With OFR2, we obtain for ScIr2Ga2 (I4/mmm) a mean atomic volume of 17 Å³ per atom. Calculations on Ba2SrAs2 (P-3m1) (-0.75% biaxial strain in the (0001) plane) with HSE06 yield a mean atomic volume of 36 Å³ per atom. When VF5 (Pnma) at ambient pressure is measured, the volume is 14.16 Å³/atom (diffraction). With SevenNet-l3i5+D3(BJ) (machine-learned potential), we obtain for VF5 (P4/n) (at 3 GPa) (remark: doubtful: it relaxed to a cell whose proportions differ from the given one's by over 8%) a mean atomic volume of 12 Å³ per atom. With HSE06, we obtain for ordered Hg0.25Zn0.75S0.75Te0.25 (P3m1) a mean atomic volume of 24 Å³ per atom. With r2SCAN, we obtain for ordered Mg0.5Cd0.25Zn0.25Te0.5Se0.5 (Pmm2) a mean atomic volume of 29 Å³ per atom. With PET-OMat-S (machine-learned potential), we obtain for Ca4Sn6AlZn (P1) a mean atomic volume of 27 Å³ per atom. Calculations on Nb8Pd (I4/mmm) with SG4 yield a mean atomic volume of 17 Å³ per atom. With r2SCAN, we obtain for MnIr3 (P4/mmm) (+0.75% biaxial strain in the (110) plane) (remark: not the ground state) a mean atomic volume of 14 Å³ per atom. As measured, WO3 (P6/mmm) has a volume of 14.99 Å³/atom (diffraction). With HSE06, we obtain for hexagonal WO3 (P6/mmm) a mean atomic volume of 15 Å³ per atom. With LDA, we obtain for 3R-MoSe2 a mean atomic volume of 19 Å³ per atom. Calculations on Pt3ZnGa2 (P4/mmm) with PET-OMat-S (machine-learned potential) yield a mean atomic volume of 15 Å³ per atom. With r2SCAN, we obtain for PoGa2S4 (I4/m) (+3.6% biaxial strain in the (001) plane) a mean atomic volume of 27 Å³ per atom. With PBEsol, we obtain for CdCu4 (I4/m) a mean atomic volume of 13 Å³ per atom. Calculations on Ti6BSb2 (P-62m) with HSE06 yield a mean atomic volume of 16 Å³ per atom. With r2SCAN, we obtain for AlScZr2 (Pmm2) a mean atomic volume of 21 Å³ per atom. With MACE-MPA-0 (machine-learned potential), we obtain for Pb6CdSe7 (I4/mmm) a mean atomic volume of 29 Å³ per atom. Calculations on ordered Al2Se1.5S0.5Te (C2) with r2SCAN yield a mean atomic volume of 26 Å³ per atom. Calculations on MgV2Te4 (C2/m) with r2SCAN yield a mean atomic volume of 26 Å³ per atom. Calculations on Mn2Fe3 (Fmmm) (at 3 GPa) with PBEsol yield a mean atomic volume of 11 Å³ per atom. Measurements on unstrained WS2 (R3m) find a volume of 17.74 Å³/atom (diffraction). With rVV10, we obtain for rhombohedral WS2 (-1.6% uniaxial strain along [1-100]) a mean atomic volume of 18 Å³ per atom. With PET-OMAD-S (machine-learned potential), we obtain for AuInTe2 (P-4m2) a mean atomic volume of 33 Å³ per atom. Calculations on YSc4AlN6 (Pmmm) with vdW-DF3-opt2 yield a mean atomic volume of 11 Å³ per atom. With SCAN+rVV10, we obtain for BClBrI (P21/m) (at 1 GPa) a mean atomic volume of 29 Å³ per atom. With HSE06+D3(BJ), we obtain for POBr (P4/nmm) a mean atomic volume of 15 Å³ per atom. With HSE06, we obtain for SrCa2As2 (P-3m1) a mean atomic volume of 31 Å³ per atom. With r2SCAN, we obtain for RbLiCd3O4 (Cm) a mean atomic volume of 15 Å³ per atom. Calculations on CaC2N2Se2 (C2/c) (+1.2% uniaxial strain along [010]) with r2SCAN+D3(BJ) yield a mean atomic volume of 18 Å³ per atom. Calculations on FeCu4S4 (I-42m) (+2% uniaxial strain along [001]) with PBEsol yield a mean atomic volume of 16 Å³ per atom. Calculations on KLa2NbO6 (C2/m) (+2% biaxial strain in the (001) plane) with PBEsol yield a mean atomic volume of 16 Å³ per atom. Measurements on SO2 (Aea2) find a volume of 18.45 Å³/atom (143 K, diffraction). Calculations on SO2 (Ama2) with PBEsol (remark: doubtful) yield a mean atomic volume of 15 Å³ per atom. Calculations on CaLaPdGa (F-43m) with PET-OMat-S (machine-learned potential) yield a mean atomic volume of 25 Å³ per atom. With SevenNet-0 (machine-learned potential), we obtain for ordered Cd0.2Hg0.4Zn0.4S (R3m) a mean atomic volume of 24 Å³ per atom.